Computed values

[r²SCAN+D3(BJ)] ZrVI₆ (zirconium vanadium iodide) (P-31m, trigonal), P = 2 GPa (remark: not the ground state): volume = 34 Å³/atom
[AM05] InGaAl₄P₂As₄ (Cm, monoclinic), (100)-plane biaxial strain: +3%: volume = 24 Å³/atom
[HSE06] Ti₄S₃O₃ (C2, monoclinic) (remark: doubtful): volume = 16 Å³/atom
[LDA] Cr₆O (chromium oxide) (P-31m, trigonal): volume = 10 Å³/atom
[AM05] Ag-La-Y-Al compound AgLaYAl (F-43m, cubic): volume = 25 Å³/atom
[r²SCAN] MgZnCdO3 (P1): volume = 13 Å³/atom
[PBEsol] Pb3Si5 (Cm): volume = 27 Å³/atom
[r²SCAN] Ga₃BP₃Bi (Amm2, orthorhombic): volume = 20 Å³/atom
[r²SCAN50] InGa5P4As2 (P3m1): volume = 21 Å³/atom
[r²SCAN] ScZn₃GaO₆ (scandium zinc gallium oxide) (R3m, rhombohedral): volume = 11 Å³/atom
[MS2] Mn2InGa (P4/mmm): volume = 15 Å³/atom
[BEEF-vdW] Fe-Pt compound FePt (Fddd, orthorhombic): volume = 14 Å³/atom; vs expt.: FePt (P4/mmm): volume 13.70 Å³/atom (diffraction)